Calculated properties

Sc8CoCu2 [C2/m] by DFT-r2SCAN -> volume 20.0 Å³ per atom
Mn3Ni2O8 [R-3m, No. 166] by r2SCAN+U -> volume 10.7 Å³ per atom
yttrium(III) telluride [Fddd, No. 70] by r2SCAN+D4 -> volume 34.9 Å³ per atom
CaLaMnNbO6 [Pc, No. 7] by DFT-r2SCAN -> volume 12.8 Å³ per atom
AsIn3Te3 [Cm, No. 8] by DFT-HSE06 -> volume 34.3 Å³ per atom
ilmenite CdSnO3 [R-3] by r2SCAN+U -> volume 13.0 Å³ per atom
sodium ferrate(IV) [P-1, No. 2] by r2SCAN+U -> volume 13.2 Å³ per atom; vs experimental value: volume = 13.48 Å³/atom (diffraction)
Co3(BO3)2 [Pnnm] by DFT-HSE06 -> volume 9.5 Å³ per atom; vs experimental value: volume = 9.49 Å³/atom (diffraction)
Li2O [Fm-3m] by DFT-r2SCAN -> volume 8.0 Å³ per atom; vs experimental value: volume = 8.22 Å³/atom (diffraction)
As2Ga2Sr [P2/m, No. 10] by r2SCAN+rVV10 -> volume 24.1 Å³ per atom
CaRu3Ta2 [P4/mmm, No. 123] by DFT-r2SCAN -> volume 17.2 Å³ per atom
wurtzite-stannite Cu2CdGeS4 [Pmn21] by r2SCANh -> volume 19.8 Å³ per atom; vs experimental value: volume = 19.85 Å³/atom (diffraction)
NiO [Fm-3m] by r2SCAN+rVV10 -> volume 8.9 Å³ per atom; vs experimental value: volume = 9.11 Å³/atom (diffraction)
strontium orthoborate [R-3c, No. 167] by DFT-HSE06 -> volume 13.6 Å³ per atom; vs experimental value: volume = 13.48 Å³/atom (diffraction)
9R Li [R-3m] by DFT-r2SCAN -> volume 20.9 Å³ per atom; vs experimental value: volume = 21.06 Å³/atom (20 K, diffraction)
NiAuSn2 [P-3m1] by r2SCAN+rVV10 -> volume 19.3 Å³ per atom